* As1 Mg1 Na1 (space group P4/nmm), (001) plane strained biaxially by -2.4%: SevenNet-0+D3(BJ) (machine-learned potential) (remark: without LO-TO splitting) highest phonon wavenumber at q = 0 (without LO–TO splitting) 292 cm-1
* O10 Sb1 Ta3 (space group Pm): MACE-MPA-0 (machine-learned potential) (remark: without LO-TO splitting) highest phonon wavenumber at q = 0 (without LO–TO splitting) 965 cm-1
* HfZrNbN3 (space group P3m1): DFT (PBE) (remark: without LO-TO splitting) highest phonon wavenumber at q = 0 (without LO–TO splitting) 524 cm-1
* beta-Si$_{3}$N$_{4}$, starting from the P63 structure: DFT (PBEsol) (remark: without LO-TO splitting) highest phonon wavenumber at q = 0 (without LO–TO splitting) 1040 cm-1 [experimental value: highest zone-centre phonon = 1045 cm⁻¹ (beta, ceramic, 300 K, micro-Raman)]
* TiOs (space group Pm-3m), on the lattice of HfOs: DFT (PBE) (remark: without LO-TO splitting) highest phonon wavenumber at q = 0 (without LO–TO splitting) 132 cm-1
* hexagonal diamond Si (space group P63/mmc): DFT (LDA) (remark: without LO-TO splitting) highest phonon wavenumber at q = 0 (without LO–TO splitting) 506 cm-1 [experimental value: highest zone-centre phonon = 516 cm⁻¹ (4-layer polytype, powder, Raman at room temperature)]
* Ga3 In2 Ti3 (space group P-6m2): PET-OMat-S (machine-learned potential) (remark: without LO-TO splitting) highest phonon wavenumber at q = 0 (without LO–TO splitting) 259 cm-1
* Ga1 In1 Te2 (space group I4/mcm): DFT (r2SCAN) (remark: without LO-TO splitting) highest phonon wavenumber at q = 0 (without LO–TO splitting) 226 cm-1
* Ca1 F4 Mn1 (space group I4/mcm), (001) plane strained biaxially by -1.2%: SevenNet-l3i5 (machine-learned potential) (remark: without LO-TO splitting) highest phonon wavenumber at q = 0 (without LO–TO splitting) 407 cm-1
* As1 Ga3 P1 Sb1 (space group P3m1), using the In$_{3}$PAsSb cell parameters: DFT (LDA) (remark: without LO-TO splitting) highest phonon wavenumber at q = 0 (without LO–TO splitting) 273 cm-1
* Al1 Ga1 O6 Sc2 (space group R3): SevenNet-0 (machine-learned potential) (remark: without LO-TO splitting) highest phonon wavenumber at q = 0 (without LO–TO splitting) 658 cm-1
* CuZnF4 (space group Cmmm): SevenNet-0 (machine-learned potential) (remark: without LO-TO splitting) highest phonon wavenumber at q = 0 (without LO–TO splitting) 439 cm-1
* SiSn (space group F-43m): DFT (PBEsol) (remark: without LO-TO splitting) highest phonon wavenumber at q = 0 (without LO–TO splitting) 345 cm-1
* Nb2 Se5 (space group I4/mmm): MACE-MPA-0 (machine-learned potential) (remark: without LO-TO splitting) highest phonon wavenumber at q = 0 (without LO–TO splitting) 262 cm-1
* Al1 N2 Sc1 (space group P4/mmm): DFT (PBEsol) (remark: without LO-TO splitting) highest phonon wavenumber at q = 0 (without LO–TO splitting) 630 cm-1
* rocksalt SnTe (space group Fm-3m), (110) plane strained biaxially by -2%: PBE+SOC (remark: without LO-TO splitting) highest phonon wavenumber at q = 0 (without LO–TO splitting) 41 cm-1 [experimental value: unstrained SnTe (rock salt, Fm-3m): zone-centre TO phonon = 3.2 meV (4 K)]
* Ga5 N6 Sc1 (space group Cm): GFN1-xTB (tight binding) (remark: without LO-TO splitting) highest phonon wavenumber at q = 0 (without LO–TO splitting) 552 cm-1
* C8 Li2 Pd3 S1 (space group R-3m): MACE-MPA-0 (machine-learned potential) (remark: doubtful: it relaxed to a cell whose proportions differ from the given one's by over 8%; without LO-TO splitting) highest phonon wavenumber at q = 0 (without LO–TO splitting) 962 cm-1
* In1 N1, (10-10) plane strained biaxially by -0.75%: DFT (PBEsol) (remark: without LO-TO splitting) highest phonon wavenumber at q = 0 (without LO–TO splitting) 566 cm-1 [experimental value: In1 N1 (F-43m): highest zone-centre phonon = 457 cm⁻¹ (film, Raman scattering)]
* In3P2As (space group P3m1): DFT (PBE) (remark: without LO-TO splitting) highest phonon wavenumber at q = 0 (without LO–TO splitting) 310 cm-1
* wurtzite AlAs (space group P6$_{3}$mc), uniaxial strain ε = +1.5% along [1-100]: GFN1-xTB (tight binding) (remark: without LO-TO splitting) highest phonon wavenumber at q = 0 (without LO–TO splitting) 343 cm-1 [experimental value: unstrained AlAs (zinc blende, F-43m): highest zone-centre phonon = 363 cm⁻¹ (Raman)]
* Na4B2O5 (space group C2/c), -1% biaxial strain in the (100) plane: DFT (PBE) (remark: without LO-TO splitting) highest phonon wavenumber at q = 0 (without LO–TO splitting) 1335 cm-1
* Zr5Al2C3 (space group R-3m): PET-OMat-S (machine-learned potential) (remark: without LO-TO splitting) highest phonon wavenumber at q = 0 (without LO–TO splitting) 590 cm-1
* CoCuAl2 (space group P-6m2): PET-OMat-S (machine-learned potential) (remark: without LO-TO splitting) highest phonon wavenumber at q = 0 (without LO–TO splitting) 355 cm-1